First-principles data

Within GW (G₀W₀@PBE), the hafnium oxide HfO₂ [#137] (at 3 GPa) is found to have a computed minimum vertical band gap of 6.503 eV. In the lab, HfO2 (monoclinic, P21/c) at ambient pressure shows a smallest direct gap of 5.61 eV (powder, 300 K, diffuse reflectance).
2H-SiC (started as wurtzite) was studied in GFN1-xTB (tight binding), where its computed minimum vertical band gap equals 4.221 eV. Experimentally, SiC (cubic, F-43m) has a smallest direct gap of 6.0 eV (300 K).
Within rev-vdW-DF2, Bi₆Se₂Te₇ [#12] is found to have a computed minimum vertical band gap of 0.310 eV.
Hf₂ZrSiO₈ [#6] (on the lattice of Hf2ZrTiO8) was studied in HSE06, where its computed minimum vertical band gap equals 5.612 eV.
Within PBEsol, InAlPSb [R3m] (-1% biaxial strain in the (0001) plane) is found to have a computed minimum vertical band gap of 0.150 eV.
Within PBE0, the indium gallium sulfide InGaS₃ [#161] (+1.5% biaxial strain in the (0001) plane) is found to have a computed minimum vertical band gap of 2.000 eV. Experiment gives unstrained InGaS3 (P61) a band gap of 2.73 eV (imaging spectroscopic ellipsometry).
Within HSE06@PBE, ordered Ba₁.₅Sr₀.₅OI₂ [#8] is found to have a computed minimum vertical band gap of 4.473 eV.
ordered MgGa₀.₅Al₁.₅O₄ [#8] was studied in PBEsol, where its computed minimum vertical band gap equals 3.373 eV.
Within LDA, the hafnium platinum sulfide HfPtS₄ [#10] is found to have a computed minimum vertical band gap of 0.785 eV.
Sb₂Se₂Te [#166] was studied in PBE+D2 (remark: doubtful: the gap is so narrow that the bands may be crossed or inverted), where its computed minimum vertical band gap equals 0.131 eV.
Within PBE, a sheet of AlB3N2P2 is found to have a computed minimum vertical band gap of 2.278 eV.
the scandium tantalum oxide ScTaO₄ [#36] (+3% uniaxial strain along [010]) was studied in PBE, where its computed minimum vertical band gap equals 3.304 eV.
ordered Ga₀.₅Sc₀.₅N [#8] (on the lattice of GaAlN2) was studied in r2SCAN, where its computed minimum vertical band gap equals 3.600 eV.
the gallium indium nitride Ga₂InN₃ [#146] (+1.6% uniaxial strain along [0001]) was studied in HSE06@PBE, where its computed minimum vertical band gap equals 1.807 eV.
Within HSE06@PBE, the tantalum oxide Ta₂O₅ [#59] is found to have a computed minimum vertical band gap of 4.560 eV. Experimentally, Ta2O5 (Amm2) has a band gap of 4.0 eV (powder, diffuse reflectance).
Within LDA, hexagonal GeO₂ (-0.75% uniaxial strain along [11-20]) is found to have a computed minimum vertical band gap of 3.149 eV. Experiment gives unstrained GeO2 (hexagonal, quartz type, P3121) a band gap of 6.6 eV.